When rhombohedral perovskite LaAlO₃ is calculated with DFT (LDA), the static ε_r is 25. In the lab, it shows a static permittivity of 23 (perovskite).
We ran DFT (PBEsol) on Ca₂Ti₂MnO₈ (C2/m) (-1% biaxial strain in the (001) plane) (remark: without LO-TO splitting) and found that its ω_max(Γ) is 683 cm⁻¹.
We ran HSE06@PBE on MgTe (F-43m) and found that its calculated band-gap energy is 3.1 eV. Experimentally, it has a band gap of 3.6 eV.
When SbBiO₄ (Cmcm) is calculated with PET-MAD-S 1.6 (machine-learned potential) (remark: without LO-TO splitting), the ω_max(Γ) is 942 cm⁻¹. Experimentally, SbBiO4 (C2/c) has a highest zone-centre phonon of 783 cm⁻¹ (powder, Raman).
We ran PET-MAD-S 1.6 (machine-learned potential) on CdZn₅O₆ (Cm) and found that its mean atomic volume is 12 Å3/atom.
We ran DFT (r2SCAN) on TiTa₃Mo₄ (Cmm2) and found that its unit cell dimension a is 3.207 Å, its b lattice parameter is 4.639 Å, its unit cell dimension c is 17.87 Å, its theoretical density is 12.17 g/cm^3, its mean nearest-neighbour (NN) spacing is 2.709 Å and its minimum first-shell distance around Mo is 2.670 Å.
When MnCoSe (F4̄3m) (on the lattice of MnCoTe) is calculated with revPBE, the net spin moment is 1.3 μB per atom.
We ran DFT (r2SCAN) on an isolated sheet of HfTe₂ (remark: doubtful) and found that its work function φ is 4.7 eV.
We ran DFT (r2SCAN) on InAl3O6 (R-3) (on the lattice of GaAl3O6) and found that its modulus of rigidity (Hill average) is 138.1 GPa, its isotropic Young's modulus in the Voigt–Reuss–Hill (VRH) scheme is 353.7 GPa, its c11 is 550.0 GPa, its c12 is 209.7 GPa and its c13 is 132.0 GPa.
We ran MACE-MPA-0 (machine-learned potential) on GdYO2 (R3m) and found that its mean atomic volume is 19 Å3/atom.
We ran HSE06@PBE on calcite (CaCO₃) (+0.8% biaxial strain in the (0001) plane) and found that its calculated band-gap energy is 7.2 eV.
We ran DFT (PBE) on Ni₃Au₃Sn₂ (R3̄m) and found that its electronic DOS in a window of about ±0.2 eV centered on the Fermi energy is 0.454 states/eV per atom.
When GaBN₂ (R3m) is calculated with DFT (r2SCAN), the direction-averaged hole mass m_h (harmonic mean) is 0.562 m_0.
When SnCuO₂ (P4/nmm) is calculated with r2SCAN+D3(BJ) (remark: doubtful: it includes the strain energy of another functional's geometry), the ΔH_f is -1.0 eV/atom.
We ran PBE+U on Ni₂PbSb₃O₈ (Ama2) and found that its net spin moment is 0.0 μB per atom.
When ordered Hg₀.₅Mg₀.₅Se₀.₅Te₀.₅ (R3m) (+6.75% shear strain between [11-20] and [0001]) is calculated with DFT (LDA), the calculated direct gap E_g,dir is 0.289 eV.
When Ru₁₁Mo (Pmm2) (+1% uniaxial strain along [100]) is calculated with DFT (PBE), the maximum distance from Ru to its first-shell neighbors is 2.759 Å and the average lateral strain is -0.240 %.
When ordered Ba₀.₅Sr₀.₅TiO₃ (Amm2) (+3% biaxial strain in the (001) plane, other dimensions held) is calculated with DFT (PBE), the electron effective mass m* is 0.71 m_0.
When Au₂S (Pn3̄m) (at 6 GPa) is calculated with AM05, the mean atomic volume is 23 Å3/atom. Measurements on Au2S (Pn-3m) at ambient pressure find a volume of 21.09 Å³/atom (diffraction).
We ran PET-OMat-S (machine-learned potential) on CaTa₂O₆ (P4₂/mnm) and found that its c44 is 54.22 GPa, its VRH Poisson's ratio is 0.306, its v_L (polycrystal) is 6.225 km/s, its transverse elastic wave velocity in the polycrystal is 3.294 km/s and its Debye temperature derived from elastic moduli is 467.4 K.
When FeSe (P6₃/mmc) (spins ferromagnetic) is calculated with DFT (PBE), the electronic DOS in a window of about ±0.4 eV centered on the Fermi energy is 0.994 states/eV per atom, the spin polarization near the Fermi level is -36.80 % and the largest atomic spin magnetic moment is 2.194 μ_B.
We ran MACE-MPA-0 (machine-learned potential) on ordered Mg₀.₂₅Cd₀.₅Zn₀.₂₅O (Pmmm) and found that its ΔH_f is -1.5 eV/atom.
We ran PET-OMAD-S (machine-learned potential) on TiNb₂CN₂ (Imm2) (+2.25% uniaxial strain along [001]) and found that its ΔE vs. the undeformed cell is 5.592 meV/atom and its uniaxial stress (+ tensile, − compressive) is 7.734 GPa.
We ran MACE-MPA-0 (machine-learned potential) on GeTiO3 (Pm-3m) and found that its ΔH_f is -2.1 eV/atom.